crystal	symmetry	system	theory	remark	result	lab value
Ir2Rh2Cu	#8	-	SG4	-	electronic density of states near the Fermi level (within about 0.2 eV) 0.976 states/eV per atom	-
Sr2Mn2OTe2F2	#139	on the lattice of Sr2Mn2OSe2F2	r2SCAN	-	magnetic moment per atom 0.0 μ_B/atom	-
Ba2SrNBi	P4/mmm	-	PET-MAD-S 1.6+D3(BJ) (machine-learned potential)	-	heat of formation -1.1 eV atom⁻¹	-
Cs4BeBi2	#166	-	LDA	-	volume 47 Å3/atom	-
MgSnZn2Te4	#82	-	LDA	-	volume 32 Å3/atom	-
sodium alanate	#63	-	r2SCAN+D3(BJ)-ATM	-	volume 13 Å3/atom	NaAlH4 (I41/a): volume 11.92 Å³/atom (diffraction)
SrIn2H2	#164	-	LDA	without LO-TO splitting	highest Γ-point phonon frequency 1214 cm-1	-
Mo2NiRh	#25	-	PBEsol	-	lowest optical-branch frequency at the BZ center (negative for an imaginary mode) 115.4 cm-1; electron-phonon interaction constant lambda 0.369; electron mean free path at 300 K 5.976 nm	-